Calculated properties

crystal, space group, case, experimental value, functional, result
VRu3C, Pm-3m, -, -, r²SCAN, volume 12.6 Å³/atom
LaPtSi, I41md, -, -, r2SCAN+rVV10, formation energy -1.23 eV/atom
SrGe2O, R3m, -, -, r²SCAN, formation energy -1.42 eV/atom
CsTlCl2, Pm, -, -, r²SCAN, density 4.70 g/cm³; energy above competing phases 20 meV/atom; cohesive energy 3.03 eV/atom
MgCN2, R-3m, -, -, DD-r2SCANH, calculated band gap 6.64 eV
CsBaIrH6, F-43m, -, -, HSE06, calculated band gap 4.13 eV
RbHfF5, Cmce, -, RbHfF5 (P21/c): volume = 14.90 Å³/atom (diffraction), r²SCAN, volume 14.9 Å³/atom
Pd2AgH2, I4/mmm, -, -, r2SCAN with the coupling to phonons, Sommerfeld coefficient γ in r2SCAN 2.39 mJ/(mol K²)
CsKI2F4, C2/c, -, -, r2SCAN+rVV10, volume 25.3 Å³/atom
MgRh6P4, P-6m2, -, -, r²SCAN, width of the hyperbolic range of photon energy 0.00 eV; chroma C* 3; lightness L* 73; redness a* 3; yellowness b* -1; share of sunlight that a flat surface absorbs 49 %
Cr3Al2Si4, C2, -, -, r²SCAN, largest atomic moment 1.07 μB; magnetisation 0.21 T; size of the spin polarisation at Fermi level 100 %; lead of parallel spins over the best other order 10 meV per magnetic atom
Li6BeO4, Fd-3m, "temperature: 300, bands: hse06, carriers: holes, doping: 19", -, r2SCAN's bands fitted to HSE06's (with spin-orbit coupling), "band gap of the bands used, in HSE06 with spin-orbit coupling 6.85 eV"
BaPdBi, P63/mmc, -, -, PBEsol, phonon-limited resistivity at 300 K along the best direction 50.35 μΩ cm; ratio of the highest to the lowest resistivity by direction 14.71; phonon-limited resistivity at 77 K by Ziman's formula 17.36 μΩ cm; rise of the phonon-limited resistivity with temperature at 300 K 0.34 % per K; Drude lifetime of the electrons at 300 K 4.3 fs; plasma energy in PBEsol 3.94 eV
BN, P-6m2, -, "BN (hexagonal (h-BN), P63/mmc): smallest direct gap = 6.45 eV (film, doped, 300 K, photocurrent excitation spectroscopy)", HSE06, calculated least direct gap 5.82 eV
beta-K2SO4-type Cs2ZnCl4, -, -, -, "at 0 K, the Pockels tensor", largest clamped Pockels coefficient r 0.00 pm/V; clamped n³r over the permittivity along the field in the best direction 0.00 pm/V; largest clamped n³r 0.00 pm/V
Tl2PbW2O8, R-3m, -, -, r2SCAN+rVV10, density 8.22 g/cm³; energy above competing phases 34 meV/atom; cohesive energy 5.53 eV/atom